Simulation summary

TaPt8 (#139) (+1.6% strain applied along the [100] axis) was studied in HSE06, where its V/N equals 15.3 Å^3/atom.
1T-HfSe2 (#164) (+0.8% strain applied along the [1-100] axis) was studied in rVV10, where its V/N equals 25.9 Å^3/atom.
zinc-blende ZnS (-3% strain applied along the [001] axis) was studied in Stillinger-Weber (force field), where its V/N equals 19.6 Å^3/atom. Measurements on unstrained ZnS (F-43m) find a volume of 19.09 Å³/atom (diffraction).
Within MACE-MPA-0 (machine-learned potential), La6Ti3O2 (I4/mmm) is found to have a V/N of 26.7 Å^3/atom.
Within PBEsol, Ca2AlO4 (I4/mmm) is found to have a V/N of 11.4 Å^3/atom.
Within WC, MgCd2Sn (#123) is found to have a V/N of 22.1 Å^3/atom.
Within SOGGA11, MoNi2Si2 (#127) is found to have a V/N of 12.5 Å^3/atom.
AgZnInSeS2 (#1) was studied in r2SCAN, where its V/N equals 23.8 Å^3/atom.
Within SOGGA11, BaSnF6 (#148) (remark: doubtful) is found to have a V/N of 19.6 Å^3/atom.
Au2ZnGeS4 (#82) was studied in PET-MAD-S 1.6 (machine-learned potential), where its V/N equals 21.0 Å^3/atom.
InHfSb (#129) was studied in PET-OMat-S (machine-learned potential), where its V/N equals 24.6 Å^3/atom.
Within HSE06, Cu2ZnSiSe4 (I-42m) is found to have a V/N of 21.5 Å^3/atom.
AgBS2 (#15) was studied in vdW-DF3-opt1, where its V/N equals 18.6 Å^3/atom.
Within PBEsol, Al3B2As5 (#44) (-1.5% biaxial strain parallel to (100)) is found to have a V/N of 18.4 Å^3/atom.
AgAu2PSe4 (#23) (pressure: 1.5 GPa) was studied in HSE06, where its V/N equals 24.5 Å^3/atom.
MgF2 (#205) (pressure: 2 GPa) was studied in LDA, where its V/N equals 9.5 Å^3/atom. Experimentally, MgF2 (P42/mnm) at ambient pressure has a volume of 10.73 Å³/atom (diffraction).
BaCoRhGe2 (#119) was studied in optB86b-vdW, where its V/N equals 20.1 Å^3/atom.
Within vdW-DF-C09, CsSbS2 (R-3m) is found to have a V/N of 28.9 Å^3/atom. In experiments on CsSbS2 (P21/c), the volume is 32.64 Å³/atom (diffraction).
ordered AlAs0.5Sb0.5 (#122) (-1.2% biaxial strain parallel to (001)) was studied in PET-MAD-S 1.6 (machine-learned potential), where its V/N equals 25.7 Å^3/atom.
Within r2SCAN, TaZn3 (#123) is found to have a V/N of 14.8 Å^3/atom.
CuGaCl4 (#82) was studied in SOGGA, where its V/N equals 24.7 Å^3/atom. When CuGaCl4 (P-42c) is measured, the volume is 24.90 Å³/atom (288 K, diffraction).
tetragonal Cu3AsS4 was studied in PBEsol, where its V/N equals 17.8 Å^3/atom. Experiment gives Cu3AsS4 (Pmn21) a volume of 18.37 Å³/atom (diffraction).
Within SevenNet-0 (machine-learned potential), Co4NbV3 (#139) is found to have a V/N of 12.4 Å^3/atom.
Within HSE06, CaLaPS (#160) is found to have a V/N of 25.8 Å^3/atom.
K6Hg3O (#12) (pressure: 1 GPa) was studied in HSE06, where its V/N equals 35.9 Å^3/atom.
Within HSE06, ZrPtSn (#216) (-1.5% strain applied along the [001] axis) is found to have a V/N of 21.3 Å^3/atom.
Ca3Sn2PbTe6 (C2/m) (-0.5% biaxial strain in the (001) plane) was studied in PET-OMAD-S (machine-learned potential), where its V/N equals 31.5 Å^3/atom.
ThOsH6 (R-3m) (at 4 GPa) was studied in PBEsol0, where its V/N equals 8.1 Å^3/atom.
Ca4La4IrRu (#139) was studied in HSE06, where its V/N equals 36.8 Å^3/atom.
Within PBEsol, t-HfO2 is found to have a V/N of 10.8 Å^3/atom. As measured, HfO2 (P21/c) has a volume of 11.53 Å³/atom (diffraction).
Nb2W2CN3 (Pm) was studied in PBEsol, where its V/N equals 10.4 Å^3/atom.
Within optPBE-vdW, GaGe2SbSe5 (#156) is found to have a V/N of 25.6 Å^3/atom.